Calculated properties

(110) MoSi2-type Au2Al surface, 4.7 Å thick film
functional: LDA
γ_surf: 0.98 J m⁻²

Nb1 Ru2 Ta1 (No. 123)
functional: PBEsol
min. optical phonon freq. at Γ (imag. as negative): 110.0 cm-1

Al2 B2 O7 Sr1 (No. 155), neutral O monovacancy (VO) (2-fold site), 36-atom host supercell
functional: PBEsol
average displacement of first-nearest-neighbor atoms away from the defect site: -0.308 Å
largest displacement magnitude among host-lattice atoms: 0.308 Å

orthorhombic tridymite (silicon dioxide) (No. 20)
functional: r2SCAN
formation enthalpy: -3.01 eV atom⁻¹
experiment: SiO2 (quartz, P3121): formation enthalpy -209.9 kcal/mol (298 K)

S4 Se1 Sn4 Te3 (No. 156)
functional: PBE+D3(BJ)
length of lattice vector a: 7.666 Å
length of lattice vector c: 6.102 Å
density ρ: 5.695 g/cm³
nearest-neighbor distance averaged over all atoms: 2.715 Å
mean interlayer spacing ⟨d⟩: 6.102 Å

Cd3 Mg1 S6 Zn2 (No. 156), In replacing Cd (InCd) (site 2 of 3), 1 out of 9
functional: PBE
length of lattice vector a: 4.051 Å
length of lattice vector c: 20.11 Å
avg. dopant–NN distance (4 neighbors): 2.551 Å
change in cell volume per atom: 0.911 %

ζ′-Au5Sn, neutral Au monovacancy (VAu) (next to 10 Au and 2 Sn), Sn-rich environment, 24 atoms per supercell
functional: PET-OMAD-S (machine-learned potential)
defect formation energy: 0.37 eV

Os1 Pt4 (No. 166)
functional: PBE+rVV10L
mean density of states in a window of roughly ±0.4 eV centred on EF: 1.158 states/eV per atom

palladium thiophosphate (Pd3P2S8) (No. 164), two-dimensional (2D) nanosheet, number of layers: 2
functional: HSE06@PBE
computed electronic band gap: 2.75 eV
experiment: Pd3P2S8 (P-3m1): optical gap 2.57 eV (nanostructure, 2 layers, UV-Vis absorption onset)

Hf3 S5 Se1, two-dimensional (2D) nanosheet
functional: PBEsol
CBM depth below vacuum: 5.15 eV

tin antimonide (SnSb), (100)-cut slab, ~15 Å thick
functional: r2SCAN+SOC
remark: doubtful
mean density of states in a window of roughly ±0.2 eV centred on EF: 0.407 states/eV per atom

Mo1 N3 W2 (No. 156), Sb replacing Mo (SbMo) (site 2 of 2), 1 out of 8
functional: SevenNet-0 (machine-learned potential)
ΔE_sub: 1.35 eV